DFT results

Within HSE, Ni2ZnSn2Pb2 in Cm is found to have a density of states within about 0.4 eV of the Fermi level of 0.336 states/eV per atom and an energy of mixing from Ni2ZnSn4 and Ni2ZnPb4 in the R-3m structure of 21.84 meV/atom. The (100) surface plane of As1 Sc1 Te1 in No. 129 (9.7 Å film) was studied in GGA-PBEsol, where its density of states within about 0.2 eV of the Fermi level equals 0.424 states/eV per atom. HfTi2VSi8 in P1 was studied in HSE12, where its density of states within about 0.4 eV of the Fermi level equals 0.230 states/eV per atom. Within r2SCAN+D3(BJ)-ATM, the (110) surface plane of C2 Hf1 N3 Ti4 in No. 107 (8.6 Å film) is found to have a surface energy of 1.78 J/m². As on the Ge site (site 3 of 3) in Ge3 Si8 Sn3 in No. 160 (1 in 9) was studied in GGA-PBEsol (remark: doubtful: it relaxed to a cell whose proportions differ from the given one's by over 8%), where its substitution energy equals 0.48 eV. In the lab, ZnAl2Se4 (I-4) shows a volume of 23.58 Å³/atom (diffraction). Within HSE, zinc aluminum selenide in No. 121 is found to have a volume of 24.1 Å³ per atom. Within r2SCAN+rVV10, Al5 Cu4 Rh1 in No. 83 is found to have a volume of 12.9 Å³ per atom. Within EAM (force field), the (010) surface plane of Cu1 Pt5 in No. 65 (11.6 Å film) is found to have a surface energy of 2.46 J/m². C substituting for O (next to 1 Ir) in Ba2IrO4 in I4/mmm (1 in 20) was studied in r²SCAN, where its density of states within about 0.4 eV of the Fermi level equals 0.416 states/eV per atom. Experiment gives Ag3Sn (Pmmn) a band gap of 0 eV (a metal, no gap). Ag3Sn in Imm2 was studied in HSE, where its calculated band gap equals 0.00 eV. Within GGA-PBEsol, the (100) surface plane of Co1 Ni2 Pd1 in No. 119 (8.9 Å film) is found to have a mean distance to the nearest neighbour of 2.471 Å, a distance between the film's outermost nuclei of 7.323 Å and a shortest distance between two atoms of 2.417 Å. A neutral Ba vacancy in BaZrGeO5 in C2/c (32-atom cell) was studied in GGA-PBEsol, where its calculated widest gap near the Fermi level equals 3.313 eV and its calculated gap between filled and empty levels equals 0.431 eV. Within HSE, In on the Ga site (8-fold site) in Ga2 La1 Sr1 in No. 2 (1 in 16) is found to have a substitution energy of 0.12 eV. Within r²SCAN, Ge1 Mg2 P4 Pb1 in No. 82 is found to have a shear modulus (Hill average) of 29.81 GPa, a Young's modulus (Hill average) of 77.18 GPa, an elastic constant C11 of 90.64 GPa, an elastic constant C12 of 48.15 GPa, an elastic constant C13 of 50.66 GPa and an elastic constant C33 of 83.16 GPa. The (11-20) surface plane of F1 Ge1 Sr1 in No. 166 (8.1 Å film) was studied in WC, where its calculated smallest direct gap equals 0.401 eV. Within MACE-MPA-0 (machine-learned potential), Cl on the Cu site in copper(I) tetracyanoborate in No. 215 (1 in 4) is found to have a substitution energy of 2.84 eV.